DFT results

formula, space group, method, result, lab value
potassium iron disulfide (KFeS2), No. 15, PBE, maximum atomic magnetic moment μ_max 3.51 μ_B; J_s 0.52 T, "ordered moment 2.43 μB (powder, for Fe, neutron diffraction)"
Sc2H, No. 187, PBE, maximum atomic magnetic moment μ_max 0.29 μ_B; J_s 0.00 T; modulus of the electron spin polarization P(E_F) 0.0 %; E(lowest non-FM order) − E(FM) -5 meV per magnetic atom, -